[hybrid DFT (HSE06)] Mg2SeTe (I-42d), -0.75% biaxial strain in the (100) plane: computed bandgap = 3.23 eV
[MACE-MPA-0 (machine-learned potential)] vanadium diboride (R-3m) (remark: without LO-TO splitting): highest-frequency Γ mode without LO–TO splitting = 927 cm-1
[DFT (r2SCAN)] NbAl (Fd-3m) (remark: doubtful): avg. Fermi velocity vF = 4.544 10⁵ m/s
[r2SCAN+rVV10] Ba2LaNbO6 (I4/m): cell volume per atom = 16.0 Å³ per atom [measured: Ba2LaNbO6 (C2/m): volume 16.10 Å³/atom (diffraction)]
[PET-MAD-S 1.6 (machine-learned potential)] ordered In0.5Ga0.5BN2 (Amm2): G_VRH = 106.8 GPa, VRH-averaged elastic modulus E = 277.8 GPa, Voigt-Reuss-Hill Poisson ratio ν_VRH = 0.301, aggregate compressional wave velocity VP = 7.974 km/s, shear sound speed (polycrystalline) = 4.253 km/s, elastic Debye temperature θD = 674.6 K
[hybrid DFT (HSE06)] Sr6Bi3IBr2 (C2/m): mean nearest-neighbour (NN) distance of iodine for a coordination number of 6 = 3.566 angstrom, mean nearest-neighbour (NN) distance of bromine for a coordination number of 6 = 3.513 angstrom
[DFT (PBEsol)] ordered Rb2S0.5Se0.5 (R-3m): lowest zone-center optical phonon frequency (negative if imaginary) = 43.93 cm-1, mean clamped-ion dielectric constant = 3.342, orientation-averaged phonon thermal conductivity at room temperature = 1.614 W/m·K, lattice thermal conductivity perpendicular to the c axis at room temperature = 1.611 W/m·K, lattice thermal conductivity parallel to c (300 K) = 1.620 W/m·K, average κL at room temperature (isotopically pure) = 1.619 W/m·K
[DFT (PBEsol)] Pb2GeSiSe8 (C2/m): formation energy = -0.16 eV atom⁻¹